Simulation summary

NbO (P4/nmm) by LAK -> average volume per atom 12.3 Å³/atom [lab value: NbO (Pm-3m): volume = 12.44 Å³/atom (diffraction)]
B19 WIr by DFT (r2SCAN) -> a 4.452 Å, unit-cell edge length b 2.769 Å, lattice parameter c 4.826 Å, volumetric mass density 20.99 g cm⁻³, average distance from each atom to its closest neighbor 2.720 Å, minimum first-shell distance around Ir 2.720 Å [lab value: a = 4.452, b = 2.76, c = 4.811 Å (diffraction, on the paper's own axes)]
CdZrN$_{2}$ (I4$_{1}$/amd) by WC (remark: doubtful: it includes the strain energy of another functional's geometry) -> formation enthalpy -0.77 eV/atom
AgTeS2 (Pmn21) by vdW-DF-C09 -> electronic DOS in a window of about ±0.2 eV centered on the Fermi energy 0.210 states/eV per atom
SrPbSCl$_{2}$ (P2/m) by rVV10 -> lowest zone-center optical phonon frequency (negative if imaginary) 42.49 1/cm
Cu$_{5}$Cd$_{2}$Al (I4/mmm) by DFT (PBEsol) -> formation enthalpy -0.06 eV/atom
Hf$_{3}$S$_{3}$Se$_{2}$Te (Cm) by rev-vdW-DF2 -> formation enthalpy -1.26 eV/atom
C (C2/m) by DFT (PBEsol) -> average volume per atom 6.1 Å³/atom [lab value: C (Fd-3m): volume = 5.67 Å³/atom (293 K, diffraction)]
TiCu3Al2 (P63/mmc) by EAM (force field) (remark: doubtful: it relaxed to a cell whose proportions differ from the given one's by over 8%; without LO-TO splitting) -> top zone-centre optical mode 276 1/cm
ZnSnSb2 (I-42d) by DFT (LDA) -> formation enthalpy -0.03 eV/atom
ZrV$_{2}$S (Cmcm) by PET-OMat-S (machine-learned potential) -> Voigt–Reuss–Hill shear modulus 82.98 GPa, Hill Young's modulus E$_{H}$ 210.9 GPa, Poisson's ratio ν$_{H}$ in the Hill approximation 0.271, v$_{L}$ (polycrystal) 6.459 km s⁻¹, aggregate shear-wave velocity V$_{S}$ 3.622 km s⁻¹, elastic Debye temperature θ$_{D}$ 489.1 K
Pb$_{5}$CdSe$_{6}$ (C2/m) by EV93 -> hole effective mass m$_{h}$* harmonically averaged over directions 0.486 mₑ
Mn2Fe5Pt (P4mm) by vdW-DF2 -> magnetization M 1.95 μB/atom
Co$_{4}$RhNi (P-6m2) by PET-OMat-S (machine-learned potential) -> Voigt–Reuss–Hill shear modulus 102.2 GPa, Hill Young's modulus E$_{H}$ 255.0 GPa, elastic modulus C$_{11}$ 318.8 GPa, elastic modulus C$_{12}$ 106.7 GPa, elastic modulus C$_{13}$ 79.95 GPa, elastic modulus C$_{33}$ 348.6 GPa
4H-SnS2 (P63mc), +1% uniaxial strain along [11-20] by rev-vdW-DF2 -> 50th-percentile optical transition energy 4.787 eV, strain energy E$_{s}$ 0.724 meV per atom, uniaxial stress (+ tensile, − compressive) 1.054 GPa
TaNbCo$_{3}$Cu (R3m) by MACE-MPA-0 (machine-learned potential) -> average volume per atom 12.9 Å³/atom